Calculated properties

InGa₃Al₂N₆ in Cm, +1% uniaxial strain along [010] by DFT-PBEsol -> lattice constant a 11.80 Å, lattice constant b 3.241 Å, lattice constant c 7.635 Å, density 5.444 g/cm³, mean distance to the nearest neighbour 1.934 Å, shortest distance from Al to its first shell of neighbours 1.898 Å
CuGaAsCl in Cc by DFT-PBE -> lattice constant a 8.509 Å, lattice constant b 7.900 Å, lattice constant c 7.042 Å, density 4.164 g/cm³, mean distance to the nearest neighbour 2.344 Å, β of the conventional cell 124.8 °
Mo₂SSeTe₂ in P3m1, +1.5% biaxial strain in the (0001) plane by PBE+D3(BJ) -> lattice constant a 3.392 Å, lattice constant c 12.93 Å, density 7.192 g/cm³, mean distance to the nearest neighbour 2.592 Å, shortest distance from Se to its first shell of neighbours 2.562 Å, longest distance from Se to its first shell of neighbours 2.562 Å
MgCdZnTe₃ in P3m1 by DFT-PBEsol -> lattice constant a 4.474 Å, lattice constant c 11.01 Å, density 5.090 g/cm³, mean distance to the nearest neighbour 2.709 Å
ordered Mg₀.₃₇₅Zn₀.₆₂₅O in Cm by DFT-PBEsol -> lattice constant a 11.76 Å, lattice constant b 3.261 Å, lattice constant c 11.27 Å, density 4.620 g/cm³, mean distance to the nearest neighbour 1.971 Å, β of the conventional cell 118.6 °
Dy₂Gd₂Ni₁₃B₄ in Cmmm by PBE+U -> lattice constant a 11.96 Å, lattice constant b 12.19 Å, lattice constant c 3.890 Å
Nb8CN7 in C2/m, -0.5% uniaxial strain along [100] by DFT-r2SCAN -> lattice constant a 10.29 Å, lattice constant b 5.983 Å, lattice constant c 7.569 Å, density 8.294 g/cm³, mean distance to the nearest neighbour 2.202 Å, shortest distance from Nb to its first shell of neighbours 2.200 Å
Ge₂Bi₂Te₅ in Cm, -2% biaxial strain in the (010) plane by DFT-PBEsol -> lattice constant a 13.28 Å, lattice constant b 6.107 Å, lattice constant c 9.374 Å, density 7.359 g/cm³, mean distance to the nearest neighbour 2.869 Å, shortest distance from Te to its first shell of neighbours 2.751 Å [measured: unstrained Ge2Bi2Te5 (trigonal, P-3m1): density 7.28 g/cm³ (87 K, calculated from lattice parameters)]
AuCuSn₂ in P-3m1, +3% biaxial strain in the (0001) plane by DFT-PBEsol -> lattice constant a 4.357 Å, lattice constant c 15.50 Å, density 9.731 g/cm³, mean distance to the nearest neighbour 2.667 Å, shortest distance from Au to its first shell of neighbours 2.565 Å, strain normal to the (0001) plane -1.770 %
InGa₄AlN₆ in Cm, -1% uniaxial strain along [100] by DFT (LDA) -> lattice constant a 11.69 Å, lattice constant b 3.202 Å, lattice constant c 7.654 Å, density 6.064 g/cm³, mean distance to the nearest neighbour 1.924 Å, shortest distance from In to its first shell of neighbours 2.079 Å
MgZnBi₄O₁₂ in Pm, -0.8% biaxial strain in the (001) plane by DFT-PBEsol -> lattice constant a 5.301 Å, lattice constant b 7.791 Å, lattice constant c 5.755 Å, density 7.808 g/cm³, mean distance to the nearest neighbour 2.081 Å, shortest distance from Bi to its first shell of neighbours 2.076 Å
ZrSnS₄ in P2/m by PBE+D3(BJ) -> lattice constant a 5.747 Å, lattice constant b 3.642 Å, lattice constant c 6.407 Å, density 4.190 g/cm³, mean distance to the nearest neighbour 2.557 Å, β of the conventional cell 91.97 °
MoReSe₄ in P-6m2 by rev-vdW-DF2 -> lattice constant a 3.300 Å, lattice constant c 12.87 Å, density 8.181 g/cm³, mean distance to the nearest neighbour 2.537 Å
Li2SrNb2O7 in I4/mmm, +1% biaxial strain in the (001) plane by DFT-PBEsol -> lattice constant a 3.988 Å, lattice constant c 17.75 Å, density 4.697 g/cm³, mean distance to the nearest neighbour 2.033 Å, shortest distance from Sr to its first shell of neighbours 2.744 Å, longest distance from Sr to its first shell of neighbours 2.820 Å [measured: unstrained Li2SrNb2O7 (I4/mmm): a = 3.958, c = 18.011 Å (diffraction)]
ordered In₀.₅Ga₀.₅Te in I222, +2.4% biaxial strain in the (001) plane by DFT-PBEsol -> lattice constant a 6.993 Å, lattice constant b 8.301 Å, lattice constant c 8.005 Å, density 6.286 g/cm³, mean distance to the nearest neighbour 2.877 Å, shortest distance from In to its first shell of neighbours 2.822 Å
GaAl₃B₂As₆ in Cm, -1% biaxial strain in the (001) plane by DFT-PBE -> lattice constant a 14.22 Å, lattice constant b 3.756 Å, lattice constant c 9.222 Å, density 4.340 g/cm³, mean distance to the nearest neighbour 2.252 Å, shortest distance from Al to its first shell of neighbours 2.403 Å